According to DFT (PBEsol), Mg3Ru (P6_3/mmc, No. 194) has a B_0 of 77 GPa.

At the vdW-DF-C09 level, ScTiCo2 (I4/mmm, No. 139) shows a net magnetization of 0.21 μB per atom.

According to PET-OMat-S (machine-learned potential), W3Te4 (P6_3/m, No. 176) (+3% uniaxial strain parallel to [1-100]) has a lowest optical phonon frequency at Γ (imaginary shown as negative) of 42.13 1/cm.

At the DFT (PBEsol) level, alpha-Ge3N4 (+1.2% biaxial strain parallel to (11-20)) (remark: doubtful: the cell isn't fully relaxed) shows an ε(0) of 10.1. In experiments on Ge3N4 (amorphous), the static permittivity is 8 (CVD film).

At the r2SCAN meta-GGA level, In4GaAs2Bi3 (R3m, No. 160) shows a calculated density of 6.553 g/cm^3, a nearest-neighbor distance averaged over all atoms of 2.731 Å, a length of lattice vector a of 4.538 Å, a unit-cell parameter c of 55.66 Å and a mean distance between the bismuth site and the 4 closest atoms of 2.835 Å.

According to DFT (PBEsol), MnPt (Pmma) (remark: not the ground state) has a lowest optical phonon frequency at Γ (imaginary shown as negative) of 31.22 1/cm.

According to PET-MAD-S 1.6 (machine-learned potential), Cd3Zn2STe4 (Cm, No. 8) (-2.4% biaxial strain parallel to (010)) (remark: without LO-TO splitting) has an ω_max(Γ) of 296 1/cm.

At the PET-OMat-S (machine-learned potential) level, ZrTiNi (P4/nmm, No. 129) (at the lattice parameters of ZrTiPd) (remark: doubtful: it relaxed to a cell whose proportions differ from the given one's by over 8%; without LO-TO splitting) shows an ω_max(Γ) of 234 1/cm.

According to DFT (PBEsol), SrLaRu2Sn2 (P4mm, No. 99) has a V/N of 24.9 A^3/atom.

According to DFT (PBEsol), Nb5Ni (P4/mmm, No. 123) (remark: without LO-TO splitting) has an ω_max(Γ) of 231 1/cm.

According to HISS, BiO2 (C2/c, No. 15) (+1% uniaxial strain parallel to [001]) has a theoretical direct band gap of 3.314 eV, an elastic strain energy of 0.335 meV/atom and a uniaxial stress σ (positive in tension) of 0.842 GPa. Experimentally, unstrained BiO2 (C2/c) has an optical gap of 2.0 eV (at an unstated temperature).

At the HSE06 hybrid DFT level, Sc3Se2S (Immm) (+2% uniaxial strain along [001]) shows a V/N of 19.5 A^3/atom.

At the rVV10 level, Hf3SSe3Te2 (P3m1) (remark: without LO-TO splitting) shows an ω_max(Γ) of 273 1/cm.

According to PET-OMat-S (machine-learned potential), TaNbAsSb (Imm2, No. 44) has a V/N of 19.7 A^3/atom.

At the r2SCAN meta-GGA level, TiCo2Si (Fm-3m, No. 225) shows a lowest optical phonon frequency at Γ (imaginary shown as negative) of 242.0 1/cm.

At the r2SCAN meta-GGA level, TiNi3Cu2 (P4/mmm, No. 123) shows a c-axis resistivity scaling figure of merit (ρ_0λ) of 27.55 10⁻¹⁶ Ω m².

According to HSE06 hybrid DFT, GaAlO3 (R3c) has a ΔE_f of -2.57 eV/atom.

According to r2SCAN+rVV10, AgMnInTe3 (P1, No. 1) (-1.5% biaxial strain parallel to (100)) has a net magnetization of 0.00 μB per atom.

According to PBE0, TiVSn2O8 (Immm) has a B_0 of 237 GPa.

According to r2SCAN-L, Pt2CuAl3 (P-3m1, No. 164) has a V/N of 14.1 A^3/atom.

According to rev-vdW-DF2, WSTe (R3m, No. 160) has a theoretical direct band gap of 1.466 eV.

According to r2SCAN meta-GGA, Ta3W2Cu (P4/mmm, No. 123) has a lowest optical phonon frequency at Γ (imaginary shown as negative) of 70.87 1/cm.

At the DFT (PBEsol) level, Ag3AsO4 (P-43n, No. 218) (+3% biaxial strain parallel to (001)) (remark: without LO-TO splitting) shows an ω_max(Γ) of 726 1/cm.

At the DFT-LDA level, LuSi2NbO8 (I-4, No. 82) (remark: doubtful: it includes the strain energy of another functional's geometry) shows a ΔE_f of -3.26 eV/atom.

At the vdW-DF2 level, MgLu2Zn (P4/mmm, No. 123) shows a B_0 of 49 GPa.

At the DFT (PBEsol) level, GaS (Pnnm) (+2% uniaxial strain along [100]) shows a lowest optical phonon frequency at Γ (imaginary shown as negative) of 62.67 1/cm, a one-third of the trace of the high-frequency dielectric tensor of 7.278 and an orientationally averaged refractive index in the long-wavelength limit of 2.698. Experimentally, unstrained GaS (P63/mmc) has a refractive index of 2.715 (at 633 nm). Experimentally, unstrained GaS (hexagonal, P63/mmc) has an electronic permittivity of 5.3 (along c).

At the r2SCAN meta-GGA level, CsK2Co3Se6 (C2/m, No. 12) shows a highest Γ-point phonon frequency of the simulation cell of 274.6 1/cm and an alloy formation enthalpy from the R-3m parent compounds KCoSe2 and CsCoSe2 of 11.87 meV/atom.

At the r2SCAN meta-GGA level, In6AlAs7 (I-4m2, No. 119) shows a V/N of 27.6 A^3/atom.

At the LAK level, Ir2Cu2Pd (C2/m, No. 12) shows a density of states within about 0.4 eV of the Fermi energy of 0.731 states/eV per atom.

At the SOGGA11 level, SrMoSe4 (I4_1/a, No. 88) shows an effective mass of electrons of 0.96 m_0.

At the DFT-LDA level, K2Cd2OSe2 (C2/m, No. 12) (+3% biaxial strain parallel to (010)) shows a lowest optical phonon frequency at Γ (imaginary shown as negative) of 56.58 1/cm.

According to WC, Ca3STe2 (I4/mmm, No. 139) has a theoretical band gap of 1.54 eV.